Simulation summary

NbVAu₂Al₂ (C2/m) | BEEF-vdW | net spin moment 0.3 μB per atom
W₃Co (Pm3̄n) | MS1 | net spin moment 0.5 μB per atom
MnRhTe (F4̄3m) | r²SCAN | net spin moment 1.4 μB per atom
Sr₂CoO₃ (Immm), on the lattice of Ca2CoO3 | DFT-LDA | net spin moment 0.2 μB per atom
Ca₂Mn₄N₂AsP (Amm2) | mBEEF (remark: not the ground state) | net spin moment 0.7 μB per atom
Cs₂V₂Br₅Cl (Amm2) | DFT-LDA (remark: not the ground state) | net spin moment 0.6 μB per atom
Ta2AlCo5 (C222), +2.4% uniaxial strain along [100], other dimensions held | r²SCAN | net spin moment 0.5 μB per atom
Ruddlesden-Popper Sr₃Fe₂O₆, +4.5% shear strain between [001] and [110] | MS0 (remark: not the ground state) | net spin moment 0.8 μB per atom
paramontroseite VO₂, -1.2% biaxial strain in the (010) plane | GGA-PBEsol | net spin moment 0.3 μB per atom
Zr₂CrMn₂Fe (C2/m) | r2SCAN+rVV10 (remark: doubtful) | net spin moment 0.7 μB per atom
L10 MnPd (P4/mmm), +1% uniaxial strain along [001] | GGA-PBEsol | net spin moment 0.0 μB per atom
V2Co3 (I4/mmm) | MS-B86bl | net spin moment 0.4 μB per atom
Ti₃Cu₄ (I4/mmm) | MS-B86bl | net spin moment 0.1 μB per atom
Li₃UO₄ (I4/mmm) | r2SCAN+SOC | net spin moment 0.1 μB per atom
Rb₂VI₃F (Immm) | GGA-PBEsol | net spin moment 0.4 μB per atom
FeRh3Al2 (P4/mmm), +3% uniaxial strain along [100], other dimensions held | PBEsol+SOC | net spin moment 0.7 μB per atom
VTe₂ (P3̄m1) | LDA (VWN) | net spin moment 0.4 μB per atom
Ca₂CoPt₃ (R3̄m) | HSE (remark: not the ground state) | net spin moment 0.3 μB per atom
Mn2CoAl (F-43m), -1% uniaxial strain along [001] | mBJ | net spin moment 2.0 μB per atom [observed: unstrained Mn2CoAl (F-43m): saturation moment per atom = 0.5 μB (polycrystal, 5 K, SQUID magnetometry)]
CrRh2Sn (I4/mmm) | HSE | net spin moment 0.0 μB per atom
Mn₂FePd (Pmm2), at 4 GPa | HSE | net spin moment 3.0 μB per atom
YCo₂SiAs (I4mm) | rev-vdW-DF2 | net spin moment 0.2 μB per atom
CrNi2 (P63/mmc), on the lattice of CrRh2 | PBEsol+SOC | net spin moment 0.2 μB per atom
CrPt₅ (P4/mmm) | GGA-PBEsol | net spin moment 0.1 μB per atom
YMnCo₄ (F4̄3m) | LDA+U+SOC | net spin moment 1.5 μB per atom
AgFeSe₂ (I4̄2d), on the lattice of AgFeS2 | AM05 | net spin moment 0.0 μB per atom
Ba₃Fe₂S₆ (I4/mmm) | r²SCAN (remark: not the ground state) | net spin moment 0.8 μB per atom
TaV2MoO6 (R3) | r2SCAN+rVV10 (remark: doubtful) | net spin moment 0.3 μB per atom
TaFePtPd (I-4m2) | mBEEF | net spin moment 0.5 μB per atom
Er₂SbO₂ (I4/mmm), on the lattice of La2SbO2 | LDA+U | net spin moment 1.1 μB per atom
Fe2RuGa3 (P4/mmm) | AM05 | net spin moment 0.3 μB per atom
B2 ZnMn (Pm3̄m) | r2SCAN+SOC | net spin moment 1.9 μB per atom